Sn2Cd2SeTe3 (No. 6)
functional: r2SCAN
remark: doubtful
relative permittivity εr (electronic contribution, averaged over directions): 10.40
polarization-averaged long-wavelength refractive index: 3.225

Rb5H4Cl (No. 71)
functional: HSE06
E_f: -0.5 eV per atom

AgMnAlTe3 (No. 8)
functional: HSE06
remark: not the ground state
⟨dNN⟩ (Mn site, 4-fold coordination): 2.758 angstrom

trititanium tetranitride (Ti3N4) (No. 12)
functional: r2SCAN
mass per unit volume: 4.440 g/cc
average nearest-neighbour interatomic distance: 2.005 angstrom
lattice parameter a: 9.861 angstrom
unit cell dimension b: 2.977 angstrom
lattice parameter c: 5.244 angstrom
conventional unit-cell parameter β: 104.1 deg

CsAgHfF6 (No. 149)
functional: EV93
electron effective mass m*: 0.68 m_0

Ga4TeSeS2 (No. 8), biaxially strained by +2% in the (100) plane
functional: rVV10
E_strained − E_unstrained: 5.850 meV/atom
average of the two in-plane principal stresses (tension taken as positive): 1.719 GPa

Ba2SrCaAu (P4/mmm)
functional: optB86b-vdW
remark: doubtful: it includes the strain energy of another functional's geometry
E_f: -0.3 eV per atom

Pb3SnS4 (C2/m), -0.75% biaxial strain in the (001) plane
functional: PBEsol
E_strained − E_unstrained: 1.004 meV/atom
average of the two in-plane principal stresses (tension taken as positive): -0.830 GPa

Rb2CsKAg4S4 (No. 12), biaxially strained by +2% in the (100) plane
functional: HSE06
lattice parameter a: 21.05 angstrom
unit cell dimension b: 4.481 angstrom
lattice parameter c: 7.794 angstrom
mass per unit volume: 4.383 g/cc
average nearest-neighbour interatomic distance: 2.895 angstrom
shortest center-to-vertex distance in the S coordination polyhedron: 2.566 angstrom

SbNS2Cl6 (No. 71), external pressure of 1 GPa
functional: PBEsol+D3
atomic volume: 23 Å³/atom
experiment: SbNS2Cl6 (Immm) at ambient pressure: volume 26.22 Å³/atom (diffraction)

Rb4TeSeS4 (No. 8)
functional: HSE06
mass per unit volume: 3.413 g/cc
average nearest-neighbour interatomic distance: 2.748 angstrom
lattice parameter a: 10.75 angstrom
unit cell dimension b: 7.714 angstrom
lattice parameter c: 7.943 angstrom
conventional unit-cell parameter β: 91.03 deg

Sc2SbBi (P63/mmc), at 1 GPa
functional: r²SCAN+SOC
DOS near EF (about ±0.2 eV): 0.207 states/eV per atom